First-principles data

compound; symmetry; case; experimental value; theory; remark; result
CaCN2 (calcium cyanamide); R-3m; self-localized hole; -; r²SCAN; -; "E_trap 0.17 eV; E_t − E_v 0.86 eV; lattice deformation energy 0.69 eV"
Gd3Nb0.7Sb0.3O7; Cmcm; disordered solid solution; -; r²SCAN; The cell didn't keep the structure that is given, since the atoms of one kind of site moved 0.22 Å together, so its values are those of a distorted form; E_f -3.4 eV per atom
InS (indium monosulfide); Pnnm; -; volume 23.29 Å³/atom (diffraction); r²SCAN; -; atomic volume 25 Å³/atom
BaCaMgAsP; Cmc21; magnesium vacancy, in the growth environment that most promotes this defect; -; r2SCAN+rVV10 with HSE06 band edges; further charges may be stable; "formation energy at the VBM for charge state +4 2.16 eV; formation energy at the VBM for charge state +3 2.17 eV; formation energy at the VBM for charge state +2 2.30 eV; formation energy at the VBM for charge state +1 2.76 eV; formation energy at the VBM for charge state -2 2.67 eV"